compound & symmetry & case & theory & result & measured \\
\hline
LiMgVO4 & Imma & - & r²SCAN & total (electronic + ionic) dielectric constant 11.6 & LiMgVO4 (Cmcm): static permittivity 9.1 (microwave dielectric measurement) \\
CsHS & P4mm & - & r²SCAN & V/N 26.8 A^3/atom & - \\
LiZrCl4 & P2/m & - & HSE06+D3 & total magnetic moment per atom 0.00 μ_B/atom & - \\
Au4GaSn3Sb & R3m & - & PBEsol & ΔH_f -0.14 eV per atom & - \\
ordered Na0.5Li0.5I & I-42d & - & r²SCAN & density 3.08 g/cc; energy above the lowest-energy combination of other phases 45 meV/atom; cohesive energy (E_coh) 2.68 eV per atom & - \\
cesium silver indium chloride double perovskite & - & - & HSE06 & theoretical minimum direct band gap 2.59 eV; density 3.91 g/cc; energy above the lowest-energy combination of other phases -8 meV/atom & - \\
MgBeCl4 & Cmcm & - & HSE06 & theoretical minimum direct band gap 5.90 eV; density 2.28 g/cc & - \\
SiI & P63/mmc & - & vdW-DF3-opt2 & V/N 32.4 A^3/atom & - \\
barium orthotitanate & C2/m & - & PBEsol & density 5.33 g/cc & Ba2TiO4 (P21/c): density 5.3 g/cm³ (pycnometric) \\
Sc2RuSi2 & C2/m & - & r2SCAN+rVV10 & V/N 17.0 A^3/atom & - \\
RbTa(PO4)2 & R-3 & - & r²SCAN & total magnetic moment per atom 0.00 μ_B/atom & - \\
Sr3PbS4 & Pmmm & - & r²SCAN & effective hole mass m_h* along the direction of largest mass 1.46 m_e; splitting between the top two valence bands at the VBM 1.06 eV & - \\
TaReO6 & R3 & - & PBEsol & ΔH_f -2.15 eV per atom & - \\
Na2S2O6 & P321 & - & HSE06 & theoretical energy band gap 7.06 eV & - \\
YCu & Cmcm & - & r2SCAN, from the optical spectrum & ω_p,intra 3.75 eV & - \\
Au2Sb4Te3 & P-3m1 & - & r²SCAN & V/N 27.5 A^3/atom & - \\
ZnIr2Se4 & Fd-3m & - & r²SCAN & electronic contribution to the dielectric constant 12.52 & - \\
Cs2Sn2O3 & P21 & - & r2SCAN+rVV10 & ΔH_f -1.60 eV per atom & - \\
BaAl2Te4 & P4/nbm & - & r2SCAN+rVV10 & m*_DOS,e 0.32 m_e; lightest principal electron mass 0.30 m_e; effective electron mass m_n* in the direction of largest mass 0.34 m_e; energy of the next band above the CBM at the same k-point, relative to the CBM 1.17 eV; valence-band DOS effective mass 1.77 m_e; effective hole mass m_h* along the direction of smallest mass 0.72 m_e & - \\
rhombohedral perovskite cesium germanium tribromide & - & - & r²SCAN & total magnetic moment per atom 0.00 μ_B/atom & - \\
Tl5Se4 & P-3m1 & - & r²SCAN & density 8.48 g/cc; energy above the lowest-energy combination of other phases 35 meV/atom; cohesive energy (E_coh) 2.65 eV per atom; electronic density of states at the Fermi level N(E_F) 0.31 per eV per atom & - \\
CuHg2S2I & Cmc21 & - & r²SCAN & density 6.86 g/cc; energy above the lowest-energy combination of other phases 24 meV/atom; cohesive energy (E_coh) 2.26 eV per atom & CuHg2S2I (orthorhombic): density 6.89 g/cm³ (calculated from X-ray cell) \\
rubidium tribromide & P4/mmm & - & r2SCAN+rVV10 & ΔH_f -0.99 eV per atom & RbBr3 (Pnma): formation enthalpy -1.084 eV/atom (298 K) \\
ordered In1.5Al0.5F3 & Pnnm & - & r²SCAN & V/N 17.1 A^3/atom & - \\
K2InSb2 & Pnma & temperature: 300 & Boltzmann equation in PET-MAD, on a structure that the potential relaxed and DFT didn't & direction-averaged lattice thermal conductivity at 300 K from the phonon BTE with a machine-learning interatomic potential 0.30 W/mK; MLIP-BTE lattice thermal conductivity κ_L in the best-conducting direction at 300 K 0.34 W/mK; LTC in the most thermally resistive direction at 300 K from the phonon Boltzmann equation with MLIP force constants 0.26 W/mK; MLIP-based Boltzmann-transport lattice thermal conductivity anisotropy (highest/lowest direction) at 300 K 1.30; orientation-averaged phonon thermal conductivity at 300 K excluding phonon-isotope scattering (BTE with MLIP force constants) 0.30 W/mK; mean relative phonon linewidth at 300 K (BTE, machine-learning potential) 4.9 % & - \\
CaThH4 & P4/mmm & - & r²SCAN & density 5.75 g/cc; energy above the lowest-energy combination of other phases -2 meV/atom; cohesive energy (E_coh) 3.51 eV per atom; electronic density of states at the Fermi level N(E_F) 0.24 per eV per atom & - \\
lithium strontium orthosilicate & P3121 & - & r²SCAN & ΔH_f -2.90 eV per atom & - \\
CaPb3Cl4F4 & P4mm & - & HSE06 & theoretical minimum direct band gap 4.93 eV & - \\
ThRhBi & F-43m & - & r2SCAN+rVV10 & density 11.67 g/cc; energy above the lowest-energy combination of other phases -198 meV/atom; cohesive energy (E_coh) 5.87 eV per atom & - \\
La4Bi2S9 & Pnma & - & r2SCAN+rVV10 & V/N 24.6 A^3/atom & - \\
Th4Si3 & I-43d & - & PBEsol, Reuss's bound at 300 K & PBEsol Reuss bulk modulus K_R at 300 K 86.9 GPa & - \\
RbGaO2 & I-42d & - & r²SCAN & ΔH_f -2.01 eV per atom & - \\